CoCr₂Te₄, thin (001)-oriented layer, about 12 Å thick (on the ordered crystal's own axes), with S for the outermost Te
functional: DFT-PBEsol
net spin moment: 0.99 Bohr magnetons per atom

TiTaSn (001) in I4/mmm, 14.6 Å film
functional: DFT-r2SCAN
average nearest-neighbor distance: 2.819 Å
separation of the film's two opposite outermost atomic planes: 11.92 Å
min. internuclear distance: 2.818 Å

Y₂AlGaO₆ in P2₁/c
functional: DFT-PBEsol
average electron effective mass: 0.49 mₑ

α-magnesium sesquicarbide (001), 3.7 Å film
functional: MS-PBEl
surface energy σ: 0.92 J m⁻²

WNi₆Ga in P4/mmm, neutral vacancy on the tungsten sublattice, 32-atom cell, from the pure elements
functional: MS0
remark: doubtful: it includes the strain energy of another functional's geometry
E_f: 1.15 eV

Hf₂TaS₄Se₂ in C2/m, 2D form, 3 layers
functional: rVV10
cleaving energy: 0.42 J m⁻²

Y₆Ga₂Se₉S₃ in P1
functional: DFT-HSE06
calculated E_gap: 2.42 eV

Ca₂RhPdSn₄ in Amm2, manganese incorporated on the rhodium sublattice, 1 in 4
functional: DFT-r2SCAN
remark: doubtful
substitution energy: 1.44 eV

NaCl-type hafnium monocarbide, lithium incorporated on the hafnium sublattice, 1 in 16
functional: DFT-HSE06
N(E) within ~0.4 eV of EF: 0.202 states/eV per atom

Sr₂BiI, thin (112̄0)-oriented layer, about 10 Å thick (on the ordered crystal's own axes), with As for the outermost Bi
functional: DFT-HSE06
E_vac − E_VBM: 3.71 eV

BaCoSeSO₈ in Cm
functional: DFT-r2SCAN
maximum spin magnetic moment on a single atom: 2.717 μB
optical transition energy (median): 10.91 eV
mixing energy relative to BaCoS₂O₈ and BaCoSe₂O₈ in the C2/m structure: 4.657 meV/atom

Cd₅ZnSeTe₅ in Cm, neutral interstitial copper atom, 36-atom cell, from the pure elements
functional: MS0
remark: doubtful: it includes the strain energy of another functional's geometry
E_f: 1.63 eV

Y3GeTe2 in C2/m, (010) surface, 12.7 Å film
functional: DFT-PBEsol
calculated E_gap: 0.00 eV

LiAl₃In₂S₄Se₄ in P4̄
functional: SCAN+rVV10
remark: doubtful: it includes the strain energy of another functional's geometry
mixing energy relative to LiIn₅S₄Se₄ and LiAl₅S₄Se₄ in the P4̄2m structure: 3.689 meV/atom

Sc12GaAl3 in P4/mmm, neutral Sc vacancy (site 4 of 5), 32-atom cell
functional: HISS
N(E) within ~0.4 eV of EF: 0.964 states/eV per atom

AgCu₅Sn₂ in Pmm2
functional: HSE03
N(E) within ~0.4 eV of EF: 0.211 states/eV per atom

YAuGe in Cmcm
functional: BEEF-vdW
calculated E_gap: 0.00 eV
experiment: YAuGe (P63mc): band gap = 0 eV (a metal, no gap)

Y₂Pd₆B (101̄1) in R3̄m, 9.7 Å film
functional: DFT-r2SCAN
calculated E_gap: 0.00 eV

MgLa₂Ni₄Ge₃ in P4̄m2, neutral nickel on the lanthanum site, 30-atom cell, from the pure elements
functional: r2SCAN+rVV10
E_f: 4.23 eV

CaZr₅N₆ (010) in C2/m, 14.6 Å film
functional: DFT-HSE06
electron work function: 2.58 eV

Na₃Sr₃AsSb₂ in P6̄2m
functional: DFT-PBEsol
average electron effective mass: 0.12 mₑ

TaPt2SSe5 in P3m1
functional: sX-LDA
N(E) within ~0.4 eV of EF: 0.227 states/eV per atom

WMoS₃Se in Cm
functional: r2SCAN+D3(BJ)-ATM
calculated direct band gap: 1.622 eV

Ta₂CrMn₈Al in P3m1, neutral vacancy on the manganese sublattice (next to 3 Al, 6 Mn and 3 Ta), 36-atom cell, from the pure elements
functional: DFT-PBEsol
E_f: 2.80 eV

SnGe₁₁ in C222, neutral germanium self-interstitial, 24-atom cell
functional: vdW-DF3-opt2
N(E) within ~0.4 eV of EF: 0.279 states/eV per atom

Sc₂RuNi (110) in P4/mmm, 9.0 Å film
functional: PET-OMat-S (machine-learned potential)
surface energy σ: 1.60 J m⁻²

HfTeH₂ (112̄0) in R3m, 7.1 Å film
functional: DFT-HSE06
electron affinity (EA): 3.61 eV

Cd₂STe (112̄0) in R3m, 8.7 Å film
functional: WC
electron affinity (EA): 4.06 eV

ZrAg₄ (001) in Immm, 21.8 Å film
functional: r2SCAN+SOC
N(E) within ~0.2 eV of EF: 0.438 states/eV per atom

Cs₂AgNbSe₄ in C2/c, iodine incorporated on the selenium sublattice, 1 in 16
functional: DFT-r2SCAN
net spin magnetic moment per cell: 1 μB
maximum spin magnetic moment on a single atom: 0.616 μB

Co₃Zn (110) in P4/mmm, 8.9 Å film
functional: DFT-r2SCAN
electron work function: 4.41 eV

Si₅C₃ (112̄0) in P3m1, 4.8 Å film
functional: DFT-PBEsol
N(E) within ~0.2 eV of EF: 0.150 states/eV per atom